GGA-PBEsol predicts that intermetallic ScV$_2$ in P6/mmm, no. 191 (+3% (0001) biaxial strain) has a mean atomic volume of 17 Å³/atom.

MACE-MPA-0 (machine-learned potential) predicts that Pd3AgSn2Sb6 in R-3 has a Hill shear modulus of 14.03 GPa, a Young's modulus (Voigt–Reuss–Hill average) of 39.33 GPa, an elastic constant C$_{11}$ of 83.15 GPa, an elastic constant C$_{12}$ of 54.40 GPa, an elastic constant C$_{13}$ of 58.67 GPa and an elastic constant C$_{33}$ of 89.05 GPa.

r2SCAN+D3(BJ) gives ZrSeTe in C2/m, no. 12 a mean atomic volume of 28 Å³/atom.

HSE gives intermetallic TaNb$_2$MoW$_{12}$ in Fmmm, no. 69 (P = 16 GPa) a mean atomic volume of 15 Å³/atom.

MACE-MPA-0 (machine-learned potential) gives HfCoCu4 in F-43m a lowest zone-center optical phonon frequency (negative if imaginary) of 76.00 cm^-1.

PET-MAD-S 1.6 (machine-learned potential) gives trigonal Te (remark: doubtful: it relaxed to a cell whose proportions differ from the given one's by over 8%) a mean atomic volume of 37 Å³/atom. Experimentally, Te (P3221) has a volume of 33.77 Å³/atom (diffraction).

r2SCAN+SOC predicts that intermetallic Ir$_3$Rh$_3$Pt$_2$Al$_8$ in Fmm2, no. 42 (Fmm2 site ordering, fraction of unlike pairs = 71%) has a DOS near E$_F$ (about ±0.4 eV) of 0.263 states/eV per atom.

TASK gives sodium mercury selenide (NaHgSe) in C2/m, no. 12 ([001] axis strained uniaxially by +2%) an effective mass of electrons of 0.38 m0.